First-principles data

[rev-vdW-DF2] GaCCl in P-3m1: ρ_calc = 4.192 g cm⁻³, mean nearest-neighbor separation = 2.014 Å, lattice constant a = 3.316 Å, cell length c = 9.752 Å, mean Cl-site bond distance (CN = 3) = 2.546 Å
[DFT (LDA)] ordered Ga0.5Al0.5N in R3m, (0001) biaxial strain, ε = +3%: m_e* = 0.22 m_e
[SCAN] Ta2O5 (tantalum(V) oxide) in Pbam (remark: doubtful: it includes the strain energy of another functional's geometry): ΔH_f = -2.99 eV atom⁻¹; vs experiment: Ta2O5 (phase not stated): formation enthalpy = -2090 kJ/mol, or -3.09 eV/atom (298 K)
[PET-OMat-S (machine-learned potential)] AlCuAg in P3m1: cell volume per atom = 15.1 Å3/atom
[LAK] SbFeO3 in R3m, +4.5% uniaxial strain along [1-100], other dimensions held: maximum local spin moment = 4.220 μB
[PET-OMAD-S (machine-learned potential)] HfZrN2 in C2/m: minimum optical phonon frequency ω_min at the Γ point (imaginary modes negative) = 90.55 cm-1
[PET-OMat-S (machine-learned potential)] NiPt3Si4 in P21/m: G_H = 62.59 GPa, VRH-averaged elastic modulus E = 167.3 GPa
[PBE0@PBE] orthorhombic perovskite cadmium metastannate: calculated minimum direct band gap = 3.196 eV; vs experiment: band gap = 3.0 eV (powder)
[PET-OMAD-S (machine-learned potential)] Zn4KAs3 in P4/mmm: bulk elastic modulus = 36 GPa
[DFT-PBEsol] ScGaO3 in R3c, in the GaAlO3 lattice (remark: doubtful): m_h* (harmonic average over directions) = 1.964 m_e
[B3PW91] ordered BaSe0.5S0.5 in P4/mmm, (001) biaxial strain, ε = +2.4%: calculated bandgap energy = 3.38 eV
[SevenNet-l3i5 (machine-learned potential)] GaYN2 in P-4m2, in the ScGaN2 lattice (remark: without LO-TO splitting): maximum zone-center phonon frequency (no LO-TO splitting) = 640 cm-1
[DFT-PBEsol] GaAgRe2 in P4/mmm, 4 GPa: density of states N(E) averaged over approximately E_F ± 0.2 eV = 0.819 states/eV per atom, mean magnitude of the group velocity on the Fermi surface = 4.546 10⁵ m/s
[DFT-PBEsol] BiOBr in Pnma, +2.25% biaxial strain in the (001) plane: m_h* (harmonic average over directions) = 1.062 m_e, E_strained − E_unstrained = 5.599 meV per atom, mean in-plane stress (negative in compression) = 1.750 GPa
[DFT-PBE] AlW3 in Immm: d_max from Al to its first coordination shell = 3.209 Å
[DFT-PBEsol] ordered CdS0.25Se0.75 in P4/mmm: ΔH_f = -0.48 eV atom⁻¹
[WC] MnHgSSe in P3m1 (remark: not the ground state): net spin moment = 1.25 μB/atom
[DFT-PBEsol] LuLaCO in R3m, uniaxial [0001] strain of +3%, laterally clamped (remark: doubtful: the gap is so narrow that the bands may be inverted): m_e* = 0.57 m_e
[DFT-PBEsol] Ta2CuNiAl8 in P4/mmm: cell volume per atom = 18.4 Å3/atom
[DFT-PBE] Fe2P in P-62m: density of states N(E) averaged over approximately E_F ± 0.2 eV = 0.996 states/eV per atom, electron spin polarization in an energy window around E_F = -46.16 %, maximum local spin moment = 2.092 μB; vs experiment: ordered moment = 2.2 μB (for Fe, the largest, at the site with five P neighbours, by neutron diffraction)
[PET-OMAD-S (machine-learned potential)] cubic titanium monocarbide (remark: without LO-TO splitting): maximum zone-center phonon frequency (no LO-TO splitting) = 519 cm-1
[DFT-PBE] ordered Zr0.25Hf0.75Si in Pm, (001) biaxial strain, ε = -2.4%: lattice constant a = 5.144 Å, lattice parameter b = 3.708 Å, cell length c = 7.085 Å, ρ_calc = 9.083 g cm⁻³, mean nearest-neighbor separation = 2.551 Å, distance from zirconium to the closest atom in its first coordination shell = 2.672 Å
[DFT-PBE] Mo2Ti2ZrHfN6 in Pm, (001) biaxial strain, ε = -2%: calculated bandgap energy = 0.00 eV
[DFT (LDA)] fcc iridium in Fm-3m: density of states N(E) averaged over approximately E_F ± 0.2 eV = 0.902 states/eV per atom, mean magnitude of the group velocity on the Fermi surface = 7.995 10⁵ m/s